[DFT-PBEsol] CdMg2Se4Sn [Pmm2], using the Mg2PbSnSe4 cell parameters: computed band gap = 0.00 eV
[SevenNet-l3i5 (machine-learned potential)] AlGa7P4Sb4 [R3m]: elastic constant C44 = 25.90 GPa, Poisson's ratio (Hill average) = 0.287, Vickers hardness (empirical estimate) = 4.148 GPa, longitudinal speed of sound in a polycrystal = 4.434 km/s, transverse speed of sound in a polycrystal = 2.421 km/s, elastic Debye temperature = 275.2 K
[HISS] BGeMn [P2_1/m], using the MnBSi cell parameters (remark: doubtful): computed band gap = 0.72 eV
[DFT-r2SCAN] hexagonal tantalum diboride, uniaxially strained by -1% along [0001]: density of states within about 0.2 eV of the Fermi level = 0.313 states/eV per atom, mean Fermi velocity = 9.227 10⁵ m/s, energy relative to the unstrained cell = 1.050 meV/atom, uniaxial stress, positive in tension = -3.542 GPa
[DFT-PBEsol] Co6Ge6Ti [P6/mmm]: volume = 12.5 Å³/atom
[DFT-r2SCAN] Ca2LaInS4 [P2/m] (remark: doubtful: the gap is so narrow that the bands may be crossed or inverted): computed band gap = 0.06 eV
[HISS] LaNi4Si4Y [Cmmm]: computed band gap = 0.00 eV
[DFT-PBEsol] CaMg6Pd [P4/mmm]: formation energy = -0.10 eV/atom
[WC] chalcopyrite AgAlSe2 [I-42d], -0.8% uniaxial strain along [110]: volume = 24.1 Å³/atom; vs experimental value: unstrained AgAlSe2 (I-42d): volume 23.83 Å³/atom (diffraction)
[DFT-PBEsol] Ti3MoSi4 [Pmmm], -1.5% biaxial strain in the (001) plane: volume = 13.9 Å³/atom
[DFT-r2SCAN] CoFe3Mn2Pt2 [Amm2]: volume = 13.3 Å³/atom
[rev-vdW-DF2] CS14 [R-3m], external pressure of 1.5 GPa: hole mass (harmonic mean over directions) = 3.063 m_e